Calculated properties

PBE+U run on Li2CoInF7 (space group Ima2) finished: average volume per atom = 13.5 Å³ per atom
PET-OMat-S (machine-learned potential) run on tetragonal TiGe2 (space group I4/mmm) finished: average volume per atom = 16.4 Å³ per atom; vs observed: TiGe2 (Fddd): volume = 15.97 Å³/atom (diffraction)
HSE06 hybrid DFT run on trigonal SnCdPb2Se4 (space group P3m1) finished: average volume per atom = 36.0 Å³ per atom
r²SCAN+rVV10+SOC run on monoclinic Ge6H18F2N2Pd (space group C2/m) finished: average volume per atom = 11.9 Å³ per atom
MACE-MPA-0 (machine-learned potential) run on monoclinic Sn3InNi3 (space group Cm) finished: average volume per atom = 18.3 Å³ per atom
PET-MAD-S 1.6 (machine-learned potential) run on tetragonal ordered MgSn0.5Si0.5As2 (space group I-4) finished: average volume per atom = 25.6 Å³ per atom
DFT-LDA run on tetragonal ordered CdSe0.5Te0.5 (space group P-4m2), +1% uniaxial strain along [100] finished: average volume per atom = 30.5 Å³ per atom
SevenNet-0 (machine-learned potential) run on trigonal FeAcLiH6 (space group P3m1), -0.5% uniaxial strain along [0001] finished: average volume per atom = 10.1 Å³ per atom